Calculated properties

Ga2AlAs3 (010) surface [Imm2], 18.3 Å thick film | PBE0@PBE | calculated band gap: 2.27 eV
alpha-Ta2C [P-3m1] | SCAN | density of states within about 0.2 eV of the Fermi level: 0.225 states/eV per atom | mean Fermi velocity: 4.910 10⁵ m/s
Ni4GeSi3 [Amm2] | GGA-PBEsol | density of states within about 0.4 eV of the Fermi level: 0.301 states/eV per atom
InBNSb (11-20) surface [R3m], 5.4 Å thick film | DFT-LDA | density of states within about 0.2 eV of the Fermi level: 0.308 states/eV per atom
Cs7KF8 [Fm-3m] | GGA-PBEsol | electron effective mass: 0.41 m_e
Al4Te2SeS, I_S in a sheet, site fraction 1/4 | PBE+rVV10L | work function: 3.81 eV
ZrNbZn2 (010) surface [Amm2], 6.3 Å thick film | GGA-PBE | work function: 3.59 eV
MgCuAl2 (001) surface [Cmcm], 10.6 Å thick film | DFT-LDA (remark: doubtful: it includes the strain energy of another functional's geometry) | surface energy: 1.64 J/m2
In2SbAsSeTe5 [Pm] | PBE+D3(BJ) | calculated band gap: 0.00 eV
HfZrTi6N8 [Amm2] | r²SCAN | volume: 10.2 Å³/atom
BN [Fmm2] | rev-vdW-DF2 | volume: 9.0 Å³/atom [observed: BN (F-43m): volume 5.91 Å³/atom (diffraction)]
Si2CGe [R3m], P substituting for Ge, 14.3% P | GGA-PBEsol | density of states within about 0.4 eV of the Fermi level: 0.181 states/eV per atom